Computed values

compound	space group	system	method	result	lab value
MoWTaAs<sub>3</sub>	#146	cell parameters taken from TaWMoP<sub>3</sub>	DFT (PBEsol)	electronic density of states near the Fermi level (within about 0.2 eV) 0.479 states/eV per atom	-
RuSi<sub>2</sub>	#123	-	r2SCAN+SOC	electronic density of states near the Fermi level (within about 0.2 eV) 0.263 states/eV per atom	-
Sc2TeSe	P-6m2	+4.5% uniaxial strain along [0001], other dimensions held	SG4	electronic density of states near the Fermi level (within about 0.2 eV) 0.876 states/eV per atom; ⟨v<sub>F</sub>⟩ 2.907 10⁵ m/s; E<sub>strain</sub> 17.71 meV/atom; uniaxial stress (tension positive) 5.290 GPa	-
Co<sub>4</sub>YMg	#216	-	hybrid DFT (HSE06)	electronic density of states near the Fermi level (within about 0.2 eV) 0.387 states/eV per atom; spin polarisation in the vicinity of the Fermi level 13.85 %; largest local magnetic moment (spin contribution) 1.913 μB	ordered moment 1 μB (for Co, spontaneous magnetization per Co atom)
Hf2TiTe6	P-3m1	+2% biaxial strain in the (0001) plane, other dimensions held	vdW-DF2	electronic density of states near the Fermi level (within about 0.2 eV) 0.357 states/eV per atom	-
Ti2VAg	P42/mmc	-	DFT (r2SCAN)	electronic density of states near the Fermi level (within about 0.2 eV) 0.884 states/eV per atom	-
copper germanium telluride	#44	biaxial ε<sub>∥</sub> = +2%, (010) plane	r2SCAN-L	electronic density of states near the Fermi level (within about 0.2 eV) 0.209 states/eV per atom	-
La<sub>2</sub>Y<sub>2</sub>PSbBi<sub>2</sub>	#10	under biaxial strain of +2.4% in the (100) plane, other dimensions fixed	r2SCAN+SOC	electronic density of states near the Fermi level (within about 0.2 eV) 0.140 states/eV per atom	-
cadmium silicon arsenide	#115	-	DFT (PBEsol)	electronic density of states near the Fermi level (within about 0.2 eV) 0.121 states/eV per atom; Hill shear modulus 25.19 GPa; polycrystalline Young's modulus (Hill) 66.94 GPa; c<sub>11</sub> 98.03 GPa; c<sub>12</sub> 40.67 GPa; c<sub>13</sub> 51.93 GPa	-
CoWTa<sub>2</sub>	#225	cell parameters taken from Ta<sub>2</sub>WRu	DFT (r2SCAN)	electronic density of states near the Fermi level (within about 0.2 eV) 0.514 states/eV per atom; ⟨v<sub>F</sub>⟩ 3.942 10⁵ m/s; spin polarisation in the vicinity of the Fermi level 58.56 %; largest local magnetic moment (spin contribution) 1.502 μB	-
AgZn2Ga	R3m	+2.25% shear strain between [1-100] and [11-20]	HISS	electronic density of states near the Fermi level (within about 0.2 eV) 0.253 states/eV per atom; ⟨v<sub>F</sub>⟩ 10.70 10⁵ m/s; E<sub>strain</sub> 0.724 meV/atom; shearing stress 0.438 GPa	-
CsCl-type RuTi	-	-	DFT (LDA)	electronic density of states near the Fermi level (within about 0.2 eV) 0.271 states/eV per atom; ⟨v<sub>F</sub>⟩ 7.033 10⁵ m/s	-
InCa<sub>3</sub>N	#221	-	vdW-DF3-opt1	electronic density of states near the Fermi level (within about 0.2 eV) 0.705 states/eV per atom	-
In<sub>3</sub>PtLa	#107	under biaxial strain of +2% in the (001) plane, other dimensions fixed	hybrid DFT (HSE06)	electronic density of states near the Fermi level (within about 0.2 eV) 0.398 states/eV per atom; E<sub>strain</sub> 9.022 meV/atom; average of the two in-plane principal stresses (tension taken as positive) 2.743 GPa	-
ZnTiMg	#129	cell parameters taken from MgHfZn	r2SCAN+SOC	electronic density of states near the Fermi level (within about 0.2 eV) 0.676 states/eV per atom	-
AuCo<sub>2</sub>MnN	#123	-	PBEsol+SOC	electronic density of states near the Fermi level (within about 0.2 eV) 0.823 states/eV per atom; largest local magnetic moment (spin contribution) 3.230 μB; maximum absolute m<sub>orb</sub> over all atomic sites 0.048 μB	-